Zn2GeSiP4 (I-4) by r²SCAN -> wavenumber of the most intense Raman band 332 1/cm, percent area of the most intense Raman band 20, differential Raman cross section per unit volume of the strongest line 940 ×10⁻⁹ per cm per sr, total Raman scattering efficiency 4800 ×10⁻⁹ per cm per sr, average electronic dielectric constant 10.02
Sr2GaTaO6 (I4/m) by r²SCAN -> wavenumber of the most intense Raman band 854 1/cm, percent area of the most intense Raman band 24, differential Raman cross section per unit volume of the strongest line 45 ×10⁻⁹ per cm per sr, total Raman scattering efficiency 190 ×10⁻⁹ per cm per sr, average electronic dielectric constant 4.17
monoclinic ZrTiS<sub>6</sub> (#6) by r2SCAN+rVV10 and r2SCAN -> wavenumber of the most intense Raman band 66 1/cm, percent area of the most intense Raman band 22, differential Raman cross section per unit volume of the strongest line 4400 ×10⁻⁹ per cm per sr, total Raman scattering efficiency 20000 ×10⁻⁹ per cm per sr, average electronic dielectric constant 8.22
Sn2SeS (Pmc21) by r2SCAN+rVV10 and r2SCAN -> wavenumber of the most intense Raman band 156 1/cm, percent area of the most intense Raman band 18, differential Raman cross section per unit volume of the strongest line 22000 ×10⁻⁹ per cm per sr, total Raman scattering efficiency 120000 ×10⁻⁹ per cm per sr, average electronic dielectric constant 13.86
tetragonal MgZnS<sub>2</sub> (#122) by r²SCAN -> wavenumber of the most intense Raman band 146 1/cm, percent area of the most intense Raman band 40, differential Raman cross section per unit volume of the strongest line 19 ×10⁻⁹ per cm per sr, total Raman scattering efficiency 47 ×10⁻⁹ per cm per sr, average electronic dielectric constant 4.50
monoclinic Rb<sub>2</sub>Bi<sub>2</sub>(SeO<sub>3</sub>)<sub>3</sub>F<sub>2</sub> (#8) by r²SCAN -> wavenumber of the most intense Raman band 816 1/cm, percent area of the most intense Raman band 8, differential Raman cross section per unit volume of the strongest line 85 ×10⁻⁹ per cm per sr, total Raman scattering efficiency 1000 ×10⁻⁹ per cm per sr, average electronic dielectric constant 3.56
cubic SiAs<sub>4</sub>Se<sub>8</sub> (#216) by r2SCAN+rVV10 and r2SCAN -> wavenumber of the most intense Raman band 88 1/cm, percent area of the most intense Raman band 46, differential Raman cross section per unit volume of the strongest line 86000 ×10⁻⁹ per cm per sr, total Raman scattering efficiency 190000 ×10⁻⁹ per cm per sr, average electronic dielectric constant 13.03
LiBF4 (P3121) by r²SCAN -> wavenumber of the most intense Raman band 788 1/cm, percent area of the most intense Raman band 50, differential Raman cross section per unit volume of the strongest line 8.1 ×10⁻⁹ per cm per sr, total Raman scattering efficiency 16 ×10⁻⁹ per cm per sr, average electronic dielectric constant 1.68
rhombohedral YCuSc<sub>4</sub>S<sub>8</sub> (#160) by r²SCAN -> wavenumber of the most intense Raman band 350 1/cm, percent area of the most intense Raman band 25, differential Raman cross section per unit volume of the strongest line 2100 ×10⁻⁹ per cm per sr, total Raman scattering efficiency 8700 ×10⁻⁹ per cm per sr, average electronic dielectric constant 7.07
orthorhombic BaS<sub>3</sub> (#18) by r2SCAN+rVV10 and r2SCAN -> wavenumber of the most intense Raman band 446 1/cm, percent area of the most intense Raman band 40, differential Raman cross section per unit volume of the strongest line 8200 ×10⁻⁹ per cm per sr, total Raman scattering efficiency 20000 ×10⁻⁹ per cm per sr, average electronic dielectric constant 5.59
hexagonal Li<sub>2</sub>B<sub>10</sub>H<sub>10</sub> (#181) by r²SCAN -> wavenumber of the most intense Raman band 2605 1/cm, percent area of the most intense Raman band 26, differential Raman cross section per unit volume of the strongest line 230 ×10⁻⁹ per cm per sr, total Raman scattering efficiency 870 ×10⁻⁹ per cm per sr, average electronic dielectric constant 2.81
orthorhombic InGa<sub>2</sub>N<sub>3</sub> (#36) by r²SCAN -> wavenumber of the most intense Raman band 557 1/cm, percent area of the most intense Raman band 29, differential Raman cross section per unit volume of the strongest line 180 ×10⁻⁹ per cm per sr, total Raman scattering efficiency 620 ×10⁻⁹ per cm per sr, average electronic dielectric constant 6.14 [expt.: InGa2N3 (alloy, P63mc): electronic permittivity = 5.48 (film, NIR-UV spectroscopic ellipsometry)]